First-principles data

formula	symmetry	case	lab value	method	result
2H-tungsten ditelluride	-	-	WTe2 (1T', 6-layer polytype): band gap 0.06 eV (quantum spin Hall monolayer on bilayer graphene/6H-SiC, scanning tunneling spectroscopy)	evGW0@r²SCAN	calculated band gap 1.15 eV
YScSe2	R3m, No. 160	-	-	r²SCAN+SOC	density of states within about 0.2 eV of the Fermi level 0.297 states/eV per atom; mean Fermi velocity 2.868 10⁵ m/s
NaLiAgBi	F-43m, No. 216	-	-	PET-MAD-S 1.6 (machine-learned potential)	bulk modulus 38 GPa
In3Al4P7	R3m, No. 160	uniaxially strained by +3.6% along [1-100]	-	PBEsol+D3(BJ)	energy relative to the unstrained cell 9.370 meV/atom; uniaxial stress, positive in tension 3.810 GPa
NbTiAl	Imma, No. 74	in the unit cell of NbVAl	-	MS-PBEl	density of states within about 0.2 eV of the Fermi level 0.886 states/eV per atom
ZrPtSn	F-43m	-	-	HSE06 hybrid DFT	calculated band gap 1.31 eV
Al2RuPd	Fm-3m, No. 225	-	-	HSE06 hybrid DFT	lowest optical phonon at the zone centre (negative if imaginary) 198.5 cm⁻¹
Nb4TiCN4	P-6m2, No. 187	-	-	r2SCAN meta-GGA	density 7.521 g/cm³; mean distance to the nearest neighbour 2.208 Å; lattice constant a 2.965 Å; lattice constant c 14.14 Å; mean distance from the Ti site to its 6 nearest neighbours 2.183 Å
Ca2Cd2AsS2Cl	Imm2, No. 44	-	-	DFT (PBEsol)	formation energy -1.21 eV/atom
ScPd6Sb	P4/mmm, No. 123	-	-	r²SCAN+SOC	volume 15.9 Å³/atom
SrNi2Si	R-3m, No. 166	-	-	DFT (PBEsol)	formation energy -0.51 eV/atom
zinc blende boron phosphide	-	-	volume 11.77 Å³/atom (diffraction)	PET-OMat-S (machine-learned potential)	volume 11.7 Å³/atom
YNbSe4	C2/c	-1% biaxial strain in the (010) plane	-	PET-MAD-S 1.6 (machine-learned potential)	volume 24.7 Å³/atom
Si7C	Amm2, No. 38	-	-	DFT (PBEsol)	density of states within about 0.2 eV of the Fermi level 0.114 states/eV per atom
K3Bi3Te2SSe3	Cm	-	-	DFT (PBEsol)	mean electron effective mass 0.17 m_e
Mg2CdZnTe4	Cm, No. 8	uniaxially strained by +1.5% along [010]	-	DFT (PBEsol)	lowest optical phonon at the zone centre (negative if imaginary) 33.00 cm⁻¹; mean electronic relative permittivity 7.020; long-wavelength refractive index (mean over directions) 2.650